Calculated properties

MACE-MPA-0 (machine-learned potential) gives Na3TaO8 [I-42m] (remark: doubtful: it relaxed to a cell whose proportions differ from the given one's by over 8%) an elastic modulus C11 of 91.66 GPa, an elastic modulus C12 of 40.93 GPa, an elastic modulus C13 of 22.03 GPa, an elastic modulus C33 of 42.57 GPa and an elastic modulus C44 of 12.21 GPa.

PET-OMAD-S+D3(BJ) (machine-learned potential) predicts that MgCdZn₂Te₄ [Pm, monoclinic] has a lowest zone-center optical phonon frequency (negative if imaginary) of 28.01 cm⁻¹.

PBE predicts that TiTeO4 [Cmmm] (on the lattice of HfTeO4) has a me* of 0.49 mₑ.

LDA predicts that In₂AsSb [P-4m2, tetragonal] has an elastic modulus C44 of 30.18 GPa, a Poisson's ratio (Voigt–Reuss–Hill average) of 0.308, a Vickers hardness (empirical model) of 3.458 GPa, a polycrystalline longitudinal sound velocity of 3.775 km s⁻¹, a transverse wave speed cT in a polycrystalline solid of 1.988 km s⁻¹ and an elastic Debye temperature θD of 211.7 K.

PBEsol gives Mg₃Sb₂P₄ [P-43m, cubic] ((001) biaxial strain, ε = +2.4%) (remark: doubtful) a strain energy of 5.282 meV atom⁻¹.

PBEsol gives CeAg₂Ge₂ [I4/mmm, tetragonal] (remark: doubtful) an electronic density of states near the Fermi level (within about 0.2 eV) of 1.535 states/eV per atom and a spin polarization near EF of 78.87 %.

PBE predicts that Hf₂Ti₃N₅ [R-3m, rhombohedral] ((0001) biaxial strain, ε = -1%) has an electronic density of states near the Fermi level (within about 0.2 eV) of 0.388 states/eV per atom, a strain energy of 3.416 meV atom⁻¹ and a ⟨σ∥⟩ (tension positive) of -5.041 GPa.

SevenNet-0 (machine-learned potential) predicts that Ta₆O₁₃ [C2/m, monoclinic] ((001) biaxial strain, ε = +0.8%) has a volume per atom of 13.9 A^3/atom.

PET-MAD-S 1.6+D3(BJ) (machine-learned potential) gives InGa₃Te₄ [P3m1, trigonal] a volume per atom of 31.4 A^3/atom.

PBEsol gives KInP2O7 [C2] a theoretical lowest direct band-gap energy E_dir of 3.992 eV.

r2SCAN gives rock salt YBi (remark: without LO-TO splitting) a maximum zone-center phonon frequency (no LO-TO splitting) of 139 cm⁻¹.

PET-MAD-S 1.6 (machine-learned potential) predicts that Ti₃Nb₂Al₁₁ [P4mm, tetragonal] has a lowest zone-center optical phonon frequency (negative if imaginary) of 87.80 cm⁻¹.

PBE gives AgAu₂Sn [Pmm2, orthorhombic] a volume per atom of 19.9 A^3/atom.

PBE predicts that PtPdNiSi [Pmc2₁, orthorhombic] has an electronic density of states near the Fermi level (within about 0.2 eV) of 0.550 states/eV per atom.

PET-MAD-S 1.6 (machine-learned potential) predicts that In2GaAlSe6 [R3] (-1% uniaxial strain along [11-20]) has a volume per atom of 23.2 A^3/atom.

HSE06@PBE predicts that Cd2Zn6SeS5Te2 [Cmm2] (+2% biaxial strain in the (001) plane, other dimensions held) has a theoretical lowest direct band-gap energy E_dir of 1.609 eV.

PBE predicts that Hf₂ZrS₆ [Immm, orthorhombic] has a volume per atom of 20.2 A^3/atom.

rVV10 gives FePS₃ [C2/m, monoclinic] (+2.25% (001) biaxial strain, out-of-plane dimension fixed) a theoretical band gap Eg of 0.00 eV.

r2SCAN gives K₂CrO₃ [Cmce, orthorhombic] a magnetic moment of 0.00 μB/atom.

PBEsol predicts that Na₆LiAgS₄ [C2/m, monoclinic] has a unit-cell parameter a of 14.05 angstrom, a unit-cell edge length b of 6.800 angstrom, a lattice parameter c of 6.384 angstrom, a crystal density of 2.311 g/cc, a mean nearest-neighbour (NN) spacing of 2.545 angstrom and an angle between the a and c axes of the conventional cell of 116.1 °.

PBEsol predicts that an ultrathin sheet of YLuCl₆ (+1.5% in-plane biaxial strain) (remark: without LO-TO splitting) has a maximum zone-center phonon frequency (no LO-TO splitting) of 288 cm⁻¹.

PBE predicts that hexagonal close-packed Lu has a volume per atom of 29.0 A^3/atom. As measured, it has a volume of 29.69 Å³/atom (diffraction).

r2SCAN predicts that Sc₃Ga₂AlN₆ [Cm, monoclinic] ((100) biaxial strain, ε = +0.8%) has a hole effective mass mh* harmonically averaged over directions of 0.845 mₑ.

PBE predicts that PtAl₃ [C2/m, monoclinic] has an electronic density of states near the Fermi level (within about 0.2 eV) of 0.327 states/eV per atom.